Computed values

We ran r²SCAN on Rh (P6<sub>3</sub>/mmc) and found that its cell volume per atom is 13.8 Å³/atom. Experimentally, Rh (Fm-3m) has a volume of 13.75 Å³/atom (diffraction).
When MgNi<sub>2</sub>Zr (Fm-3m) is calculated with r²SCAN, the cell volume per atom is 15.0 Å³/atom.
We ran N12 on Ni<sub>4</sub>PtZr (F-43m) (under 2.5 GPa) and found that its cell volume per atom is 12.4 Å³/atom.
We ran GGA-PBEsol on O<sub>4</sub>SiZn<sub>2</sub>-II (under 9 GPa) and found that its cell volume per atom is 10.6 Å³/atom. In experiments on O4SiZn2 (R-3) at ambient pressure, the volume is 12.52 Å³/atom (diffraction).
When YNbGa (P4/nmm) is calculated with PET-MAD-S 1.6 (machine-learned potential), the cell volume per atom is 22.1 Å³/atom.
When AgCuMgSnTe<sub>4</sub> (I-4) (+1% uniaxial deformation along [001]) is calculated with DFT-LDA, the cell volume per atom is 30.6 Å³/atom.
We ran r²SCAN on PbSSeSn (P2/m) (-1% uniaxial deformation along [100]) and found that its cell volume per atom is 26.9 Å³/atom.
We ran r²SCAN on Be2SnGeP4 (I-4) and found that its cell volume per atom is 18.7 Å³/atom.
When α-FeSi<sub>2</sub> (-1% uniaxial deformation along [001]) is calculated with HSEsol, the cell volume per atom is 11.7 Å³/atom. In experiments on unstrained FeSi2 (P4/mmm), the volume is 12.88 Å³/atom (diffraction).
We ran GGA-PBEsol on anti-CdI2-type Ti2O (P-3m1) and found that its cell volume per atom is 11.9 Å³/atom.
We ran GGA-PBEsol on CoGaNi<sub>2</sub> (P4/mmm) and found that its cell volume per atom is 11.0 Å³/atom.
When PtZn<sub>3</sub> (P4/mmm) is calculated with SCAN+rVV10, the cell volume per atom is 13.9 Å³/atom.
We ran r2SCAN+D3(BJ) on ordered Mg<sub>0.4</sub>Hg<sub>0.2</sub>Zn<sub>0.4</sub>O (R3m) (under 12 GPa) and found that its cell volume per atom is 11.6 Å³/atom.
When La<sub>2</sub>SbTe (R-3m) is calculated with SG4, the cell volume per atom is 32.9 Å³/atom.
When Sc2NS (R-3m) is calculated with GGA-PBEsol, the cell volume per atom is 13.9 Å³/atom.
When Ge6Se5Te (C2/m) is calculated with r²SCAN, the cell volume per atom is 23.0 Å³/atom.